| Formula | Symmetry | Case | measured | Functional | Remark | Volume [Å³ per atom] |
|---|---|---|---|---|---|---|
| hcp elemental magnesium | - | under biaxial strain of +3% in the (0001) plane | unstrained Mg (P63/mmc): volume 23.24 Å³/atom (diffraction) | LDA | doubtful: the k-mesh, or the interpolation on it, may be too coarse | 22.7 |
| Ba2TcSe4 | I4/mmm, tetragonal | - | - | PBEsol | - | 27.0 |
| Hg7Al | Fm-3m, cubic | - | - | r²SCAN | - | 24.8 |
| MoRuIrO6 | P-3m1, trigonal | - | - | r²SCAN | - | 9.7 |
| Sr2IrPt3In4 | P-4m2, tetragonal | - | - | GAM | - | 24.8 |
| Hf2NbS5Te | P3m1, trigonal | - | - | r²SCAN+rVV10 | - | 22.5 |
| CdCr2GeO6 | R3, rhombohedral | - | - | HSE06 | - | 10.3 |
| Cd6S5Te | R3 | -0.5% uniaxial strain along [1-100] | - | PET-OMat-S+D3(BJ) (machine-learned potential) | - | 26.6 |
| RhNi2Cu2Al5 | P4mm | - | - | vdW-DF-cx | - | 12.6 |
| Zr3Ti3N | P1, triclinic | 3 GPa | - | MACE-MPA-0 (machine-learned potential) | - | 17.7 |
| Ta7Co | Pm-3, cubic | under biaxial strain of -0.75% in the (001) plane | - | EAM (force field) | - | 17.5 |
| hexagonal strontium nickelate | - | under uniaxial strain of -3% in the [1-100] direction | - | HSE06 | - | 11.7 |
| TiNbZrS3Se3 | R3 | - | - | r²SCAN+D3(BJ) | - | 21.6 |
| tetragonal dizinc titanate | - | under biaxial strain of -0.75% in the (001) plane | unstrained Zn2TiO4 (P4322): volume 10.81 Å³/atom (diffraction) | HSE06 | - | 10.8 |
| Mg3La2O6 | R3m | - | - | r²SCAN | - | 15.3 |
| PdCrTe4 | P2/m, monoclinic | - | - | rev-vdW-DF2 | - | 25.3 |
| Hf2OF5 | Immm, orthorhombic | - | - | BEEF-vdW | - | 17.7 |
| Ag2CuF4 | Cmce, orthorhombic | under biaxial strain of -0.5% in the (001) plane | - | SevenNet-0 (machine-learned potential) | doubtful: it relaxed to a cell whose proportions differ from the given one's by over 8% | 16.3 |
| sulfurous anhydride | Aea2, orthorhombic | 1 GPa | SO2 (Aea2) at ambient pressure: volume 18.45 Å³/atom (143 K, diffraction) | LDA | - | 13.4 |
| LuSnO | P4/nmm, tetragonal | - | - | r²SCAN | - | 19.2 |
| InGa3Al2N6 | C222, orthorhombic | - | - | PET-OMAD-S (machine-learned potential) | - | 11.7 |
| MgCdS2 | Pmc2_1, orthorhombic | - | - | PBEsol | - | 23.6 |
| SnIBr2 | C2/m | -2% biaxial strain in the (001) plane | - | r²SCAN+D3(BJ) | - | 41.5 |
| ZrCu4Ga | F-43m, cubic | - | - | PBEsol | - | 13.5 |